Within DFT-LDA, the (110) face of VPtSi (F-43m) (thickness t = 4.1 Å) is found to have a net magnetization of 0.34 μ_B/atom.

Mg2Pr (Fd-3m) was studied in PBEsol+D3(BJ)+U, where its electronic density of states near the Fermi level (within about 0.4 eV) equals 1.488 states/eV per atom, its spin polarisation near the Fermi level equals 45.83 % and its largest atomic spin magnetic moment equals 2.515 μ_B. In the lab, it shows an ordered moment of 2 μB (for Pr, neutron powder diffraction).

Within HSE06 hybrid DFT, the (11-20) face of 9R-zinc sulfide (R3m) (thickness t = 7.7 Å) is found to have a computed Eg of 3.76 eV. Measurements on bulk ZnS (phase not stated) find a band gap of 3.54 eV (300 K, direct).

Within WC, Cu_{Au} (9-fold site) in RbAu₄In₆ (P-6m2) (Cu doping level: 25%) is found to have an electronic density of states near the Fermi level (within about 0.4 eV) of 0.342 states/eV per atom.

Within DFT (PBEsol), neutral Asᵢ in In₆GaP₂As₅ (Cm) (42-atom supercell) (remark: doubtful) is found to have a net magnetic moment of the simulation cell (spin only) of 0.334 μ_B and a largest atomic spin magnetic moment of 0.087 μ_B.

Within r2SCAN meta-GGA, a neutral V-on-Si antisite in A15 V3Si (Pm-3n) (32-atom cell, Si-rich) (remark: doubtful: it includes the strain energy of another functional's geometry) is found to have a formation energy E_f of 2.36 eV.

Neutral Ag_{As} (next to 3 Ag) in Sr₂PtAgAs₂ (P-6m2) (24-atom host supercell, chemical potentials taken from the elemental phases) was studied in DFT (PBE) (remark: doubtful: it includes the strain energy of another functional's geometry), where its formation energy E_f equals 1.87 eV.

Within DFT (PBEsol), neutral V_{Bi} (site 2 of 2) in CoBi₂SnO₆ (R3) (30-atom host supercell, chemical potentials taken from the elemental phases) is found to have a formation energy E_f of 2.08 eV.

Within DFT (PBEsol), neutral Na_{Ga} in NaGaSe₂ (I4/mcm) (32-atom supercell) (remark: doubtful) is found to have a net magnetic moment of the simulation cell (spin only) of 0.354 μ_B and a largest atomic spin magnetic moment of 0.025 μ_B.

The (100) surface of Al6P3As2Sb (C2) (18.0 Å film) was studied in DFT (PBE) (remark: doubtful: it includes the strain energy of another functional's geometry), where its E_surf equals 0.76 J/m^2.

Cu₃ZnPd₂ (P-3m1) was studied in DFT (PBE), where its electronic density of states near the Fermi level (within about 0.4 eV) equals 0.348 states/eV per atom.

Within HSE06@PBE, trigonal selenium is found to have a computed largest energy gap near the Fermi level of 0.764 eV and a computed energy gap between occupied and unoccupied states of 0.764 eV. In the lab, it shows a band gap of 1.74 eV.

Within r2SCAN meta-GGA, the (010) surface of PdAuSn8 (C222) (17.3 Å film) (remark: doubtful: it includes the strain energy of another functional's geometry) is found to have an E_surf of 0.44 J/m^2.

The (010) face of rubidium aluminate (Pna2₁) (thickness t = 4.0 Å) was studied in HSE06@PBE, where its E_vac − E_CBM equals 1.73 eV.

Sb_{Se} (site 2 of 3) in NbWSe₃Te (P3m1) (1/12 substitution) was studied in optB88-vdW (remark: doubtful: the average over energy may be far from the value at the Fermi level itself, and can even change the other way), where its electronic density of states near the Fermi level (within about 0.4 eV) equals 0.457 states/eV per atom.

The (10-10) face of wurtzite aluminum phosphide (thickness t = 10.1 Å) was studied in r2SCAN meta-GGA, where its E_vac − E_CBM equals 3.79 eV.

The (010) face of Os₂P₂NCl (Pc) (thickness t = 11.2 Å) was studied in DFT-LDA, where its mean nearest-neighbour (NN) spacing equals 2.048 Å, its separation of the film's two opposite outermost atomic planes equals 11.87 Å and its smallest interatomic separation equals 1.694 Å.

Within GFN1-xTB (tight binding), neutral V_{Ru} in hexagonal close-packed ruthenium (36-atom host supercell, chemical potentials taken from the elemental phases) is found to have a formation energy E_f of 0.79 eV.

Within DFT (PBEsol), the (11-20) surface of PtCoSi4 (R-3m) (5.8 Å film) is found to have a computed Eg of 0.00 eV.

The (100) surface of RuCoSi2 (P21) (9.1 Å film) was studied in DFT (PBEsol), where its E_surf equals 2.69 J/m^2.

Within DFT (PBE), Ti_{Bi} in Li₂NbBiO₆ (R-3) (1/4 substitution) is found to have a computed largest energy gap near the Fermi level of 1.272 eV and a computed energy gap between occupied and unoccupied states of 0.000 eV.

Within SCAN, YNbV₅Sn₆ (Cmm2) is found to have an electronic density of states near the Fermi level (within about 0.4 eV) of 0.542 states/eV per atom.

Within DFT (PBE), HfZrSiGeO₈ (I-4m2) is found to have a V/N of 11.6 Å³ per atom.

Within DFT (PBEsol), the (110) face of CrFeCoZn (F-43m) (thickness t = 6.1 Å) (remark: doubtful) is found to have an electronic density of states near the Fermi level (within about 0.2 eV) of 1.052 states/eV per atom.